Task: estimate the DFT-PBEsol result for Rb2Li2ZrS4 (space group P1) (remark: doubtful).
Answer: hole mass (harmonic mean over directions) 4.206 m_e

Q: What does DFT-PBEsol give for rhombohedral LaGaO3 (space group R-3c) (+3.6% shear strain between [0001] and [1-100])?
A: The hole mass (harmonic mean over directions) is 1.280 m_e, the energy relative to the unstrained cell is 3.409 meV/atom and the shear stress is 2.699 GPa.

Q: What does DFT-r2SCAN give for C12H12N2Te2 (space group P-1) (at 1 GPa)?
A: The hole mass (harmonic mean over directions) is 1.059 m_e.

Task: estimate the DFT-r2SCAN result for IrNTe (space group P2_1/c).
Answer: hole mass (harmonic mean over directions) 0.643 m_e, shear modulus (Hill average) 105.6 GPa, Young's modulus (Hill average) 267.5 GPa, Poisson's ratio (Hill average) 0.267, longitudinal speed of sound in a polycrystal 5.290 km/s and transverse speed of sound in a polycrystal 2.984 km/s

Q: What does revTPSS give for RbKLiSb (space group P-6m2)?
A: The hole mass (harmonic mean over directions) is 0.664 m_e.

Q: What does DFT-r2SCAN give for CaGeSe2O8 (space group R-3m)?
A: The hole mass (harmonic mean over directions) is 1.478 m_e.

Task: estimate the r2SCAN+D3(BJ) result for C7H3F2P (space group P2_1/m) (remark: doubtful).
Answer: hole mass (harmonic mean over directions) 4.674 m_e

Q: What does mTASK give for Cu3AgAl4O8 (space group R-3m)?
A: The hole mass (harmonic mean over directions) is 1.033 m_e.

Task: estimate the DFT-PBEsol result for BaIn2O4 (space group P2_1/m) (+1.6% equibiaxial strain in (100)) (remark: doubtful).
Answer: hole mass (harmonic mean over directions) 1.807 m_e

Q: What does DFT-r2SCAN give for CrAlF6 (space group Fm-3m) (remark: doubtful)?
A: The hole mass (harmonic mean over directions) is 4.205 m_e.

Task: estimate the DFT-r2SCAN result for KIrS2 (space group P6_3/mmc).
Answer: hole mass (harmonic mean over directions) 0.965 m_e, shear modulus (Hill average) 42.30 GPa, Young's modulus (Hill average) 107.3 GPa, elastic constant C11 173.4 GPa and elastic constant C12 63.93 GPa

Task: estimate the DFT-r2SCAN result for Fr2NiF6 (space group Fm-3m).
Answer: hole mass (harmonic mean over directions) 2.854 m_e

Q: What does DFT-PBEsol give for wurtzite InP (space group P6_3mc) (applied [0001]–[1-100] shear of +1.5%)?
A: The hole mass (harmonic mean over directions) is 0.145 m_e, the energy relative to the unstrained cell is 0.466 meV/atom and the shear stress is 0.400 GPa.
Experiment gives InP (P63mc) a hole mass of 0.25 m_e (nanostructure, in the basal plane, magneto-photoluminescence up to 29 T).

Q: What does DFT-HSE06 give for LiYTi2O6 (space group R3) (+1% uniaxial deformation along [11-20], cell otherwise fixed) (remark: doubtful)?
A: The hole mass (harmonic mean over directions) is 6.484 m_e.

Q: What does rVV10 give for C3H8ClNO4 (space group P2_1/c) (at 2 GPa) (remark: doubtful)?
A: The hole mass (harmonic mean over directions) is 4.334 m_e.

Q: What does DFT-PBEsol give for K2TeBr4I2 (space group C2/m)?
A: The hole mass (harmonic mean over directions) is 1.017 m_e.

Task: estimate the DFT (LDA) result for Na2MgCdF6 (space group R3) (remark: doubtful).
Answer: hole mass (harmonic mean over directions) 6.512 m_e

Q: What does mBEEF give for CdAl4Sb4Se (space group R3m)?
A: The hole mass (harmonic mean over directions) is 0.242 m_e.

Q: What does rVV10 give for C18H10Se4 (space group P-1)?
A: The hole mass (harmonic mean over directions) is 0.529 m_e, the shear modulus (Hill average) is 5.74 GPa, the Young's modulus (Hill average) is 15.31 GPa and the Poisson's ratio (Hill average) is 0.333.

Task: estimate the DFT-r2SCAN result for Sr2AgO2Cl (space group R-3m) (remark: doubtful).
Answer: hole mass (harmonic mean over directions) 5.773 m_e

Task: estimate the MVS result for HfO2 (space group Pmn21) (+2.25% shear strain between [100] and [010]) (remark: doubtful).
Answer: hole mass (harmonic mean over directions) 2.986 m_e

Q: What does DFT (LDA) give for NaGaSe2 (space group Ibam) (fixed AgGaSe2 cell) (remark: doubtful)?
A: The hole mass (harmonic mean over directions) is 0.467 m_e.

Task: estimate the SG4 result for CaLa2SnO6 (space group R-3).
Answer: hole mass (harmonic mean over directions) 1.310 m_e

Task: estimate the v2-sregTM result for CuAlS2 (space group R-3m).
Answer: hole mass (harmonic mean over directions) 0.777 m_e
In the lab, CuAlS2 (I-42d) shows a hole mass of 1.1 m_e (single crystal, heavy holes, topmost valence band V1, from exciton translation mass 1.0-1.3, exciton reflectivity analysis).